First-principles data

Crystal; Symmetry; System; experimental value; Theory; Cell volume per atom [Å³/atom]
Bi2Ni5O12; C2/m; -; -; r2SCAN+rVV10; 11.4
MnRaO2; C2/c; -; -; r2SCAN+U; 18.2
Pt3ScCa6; P63mc; -; -; GGA-PBE; 28.1
V3Li3O8; C2; ISPIN = 1; -; r2SCAN meta-GGA; 9.8
LuBiO2Cl2; Amm2; -; -; r2SCAN+rVV10; 19.6
Ca2ZnAs2; Cmc21; -; -; HSE06 hybrid DFT; 24.0
Ni2Rb3O4; Cmcm; -; -; r2SCAN meta-GGA; 17.5
MgTi2O10P2; P21/c; -; -; r2SCAN meta-GGA; 11.6
PbBiO2I (lead bismuth oxyiodide); P4/nmm; -; -; HSE06 hybrid DFT; 25.0
CuSbF7; Imma; -; -; r2SCAN meta-GGA; 15.7
CoCs2O3; Cmcm; -; -; r2SCAN+U; 22.4
Ta2S3; Pm; -; -; r2SCAN+rVV10; 17.6
AuTlS; Cmcm; -; -; vdW-DF3-opt2; 26.7
BaTe2O7; Imma; -; -; r2SCAN meta-GGA; 15.5
Pt3Zr5; P63/mcm; -; -; GGA-PBE; 20.1
AlAuHf; P3m1; -; -; r2SCAN meta-GGA; 19.4
Hf2LaRbO6; R3; ISPIN = 1; -; r2SCAN+rVV10; 13.9
Cr3FeMn4F20; P-1; -; -; HSE06 hybrid DFT; 13.1
Mn2VH2; C2/m; -; -; r2SCAN meta-GGA; 9.1
CrTlCl3; P3121; -; -; r2SCAN+U; 24.8
Be2ZrH; P-6m2; -; -; GGA-PBE; 10.2
Zn4KSb3; P-6m2; -; -; GGA-PBE; 27.7
BaNaAs; P-62m; -; -; r2SCAN+rVV10; 29.8
LiNaRb2Te2; P-4m2; -; -; r2SCAN+rVV10; 34.4
U3NaO8; P-62m; -; -; r2SCAN+rVV10; 14.3
RuBaSbF; P4/nmm; ISPIN = 1; -; r2SCAN meta-GGA; 22.9
emplectite (CuBiS2); -; -; volume 21.81 Å³/atom (diffraction); r2SCAN+D4; 21.6
K2S3O10; C2; -; -; r2SCAN+rVV10; 15.9
CrSr2O3Br; P4/nmm; -; -; r2SCAN+U+rVV10; 16.4
Mo4CeO13; Cmm2; -; -; r2SCAN meta-GGA; 12.7
Zn4Ca3Si2; Imm2; -; -; r2SCAN meta-GGA; 19.9
W2NaO6; Fm-3m; -; -; r2SCAN meta-GGA; 12.5